Calculations on triclinic potassium lead oxide K4PbO4 in P-1, triclinic with DFT (PBE) yield a volume per atom of 23 Å³/atom. Experimentally, it has a volume of 20.79 Å³/atom (diffraction). With DFT (r2SCAN), we obtain for beta-HgS a volume per atom of 26 Å³/atom. When it is measured, the volume is 25.05 Å³/atom (diffraction). Calculations on orthorhombic Cs2N5(N3) in Imm2, orthorhombic with hybrid DFT (HSE06) yield a volume per atom of 20 Å³/atom. With hybrid DFT (HSE06), we obtain for Hg2TeI2 in P21 a volume per atom of 41 Å³/atom. With r2SCANh, we obtain for monoclinic Li3B13N14 in P21, monoclinic a volume per atom of 10 Å³/atom. With DFT (r2SCAN), we obtain for hexagonal hafnium osmium silicide Hf9Os4Si in P63/mmc, hexagonal a volume per atom of 19 Å³/atom. Calculations on cubic vanadium iridium antimonide VIrSb in F-43m, cubic with DFT (r2SCAN) yield a volume per atom of 19 Å³/atom. Calculations on monoclinic intermetallic Ho4CoNi3 in Pm, monoclinic with DFT (r2SCAN) yield a volume per atom of 20 Å³/atom. With r2SCAN+rVV10, we obtain for monoclinic La8P3I9 in C2/m, monoclinic a volume per atom of 36 Å³/atom. Calculations on CsNbMo2S6 in P-6 with r2SCAN+rVV10 yield a volume per atom of 24 Å³/atom. Calculations on orthorhombic Ca7Sb3ON in Cmcm, orthorhombic with r2SCAN+rVV10 yield a volume per atom of 24 Å³/atom. Calculations on hexagonal intermetallic NbCoBe4 in P-6m2, hexagonal with DFT (r2SCAN) yield a volume per atom of 10 Å³/atom. With DFT (r2SCAN), we obtain for NbTc3 in P63/mmc a volume per atom of 15 Å³/atom. Calculations on La3Au4Ge4 in Immm (no spin) with DFT (PBE) yield a volume per atom of 22 Å³/atom. With DFT (r2SCAN), we obtain for tetragonal rubidium copper oxide RbCuO in I4/mmm, tetragonal a volume per atom of 22 Å³/atom. In the lab, it shows a volume of 22.04 Å³/atom (diffraction). With DFT (r2SCAN), we obtain for triclinic Rb3Mo7S14F3 in P-1, triclinic a volume per atom of 22 Å³/atom. Calculations on tetragonal intermetallic OsGa3 in P42/mnm, tetragonal with DFT (r2SCAN) yield a volume per atom of 18 Å³/atom. With DFT (r2SCAN), we obtain for tetragonal strontium iron oxide SrFeO4 in I41/a, tetragonal a volume per atom of 14 Å³/atom. With r2SCAN+rVV10, we obtain for trigonal lithium chromium telluride LiCrTe2 in P-3m1, trigonal a volume per atom of 23 Å³/atom. With r2SCAN+U, we obtain for hexagonal lanthanum chromium oxide LaCrO4 in P6222, hexagonal a volume per atom of 18 Å³/atom. Calculations on monoclinic KSi3AsSe5 in Cm, monoclinic with DFT (r2SCAN) yield a volume per atom of 31 Å³/atom. Calculations on monoclinic calcium iron nitride Ca2FeN2 in C2/m, monoclinic with DFT (r2SCAN) yield a volume per atom of 16 Å³/atom. Calculations on hexagonal thorium niobium tin germanide Th3NbSn2Ge3 in P63/mcm, hexagonal with DFT (r2SCAN) yield a volume per atom of 24 Å³/atom. Calculations on cubic lithium barium oxide Li2Ba2O3 in I213, cubic with hybrid DFT (HSE06) yield a volume per atom of 18 Å³/atom.